Simulation summary

[r2SCAN+SOC] BaZnBiSb in I4/mmm: D(E) averaged from about 0.2 eV below to about 0.2 eV above EF = 0.202 states/eV per atom
[MS0] Mn2N in Pnnm, +1% biaxial strain in the (001) plane: volume = 10.0 Å³ per atom
[DFT-r2SCAN] Ti₂MnCdC in P4/mmm (remark: doubtful: a missing or small moment may come from starting with too little spin, or none): volume = 13.7 Å³ per atom
[optB88-vdW] MoTe2 in C2/m (remark: doubtful: it includes the strain energy of another functional's geometry): E_form = -0.22 eV/atom [measured: MoTe2 (P21/m): formation enthalpy = -84 kJ/mol (powder, 298.15 K, quoted from O'Hare and Hope)]
[PET-OMat-S (machine-learned potential)] In₇P₂As₃Sb₂ in R3m, [0001] axis strained by +1.5%, remaining dimensions unchanged: strain energy = 1.812 meV per atom, σ_uniaxial (tensile > 0) = 1.273 GPa
[rMS-RPBEl] Ta₃MoN₂ in P3m1, +1.5% (0001) biaxial strain: D(E) averaged from about 0.2 eV below to about 0.2 eV above EF = 0.500 states/eV per atom, strain energy = 5.054 meV per atom, mean in-plane normal stress in the tension-positive convention = 4.430 GPa
[DFT-r2SCAN] Hf₄ZrVN₄ in Cm: D(E) averaged from about 0.2 eV below to about 0.2 eV above EF = 0.466 states/eV per atom
[DFT-r2SCAN] Co₂GaGe in Fm3̄m: D(E) averaged from about 0.2 eV below to about 0.2 eV above EF = 0.331 states/eV per atom, average band velocity magnitude at EF = 6.154 10⁵ m/s, spin polarization ratio near the Fermi energy = 19.46 %, G_Hill = 55.53 GPa, Hill Young's modulus EH = 151.0 GPa, c11 = 266.3 GPa
[BEEF-vdW] LaMoN₃ in Ama2, same cell size and shape as YMoN₃: optical absorption threshold at 10 per micron = 2.096 eV, power reflection coefficient at 589 nm = 32.78 %, refractive index at 589 nm = 3.611, optical constant k at λ = 589 nm = 0.478, refractive index at 193 nm = 2.132, optical constant k at λ = 193 nm = 1.633
[DFT-PBEsol] Cs₂AgAuCl₆ in I4/mmm: volume = 28.4 Å³ per atom [measured: volume = 29.98 Å³/atom (diffraction)]
[PET-OMat-S (machine-learned potential)] TaRhPdZn in I4̄m2: c44 = 88.65 GPa, VRH Poisson's ratio = 0.340
[DFT-r2SCAN] EuAuP in I4̄m2: volume = 22.2 Å³ per atom [measured: EuAuP (P63/mmc): volume = 22.17 Å³/atom (diffraction)]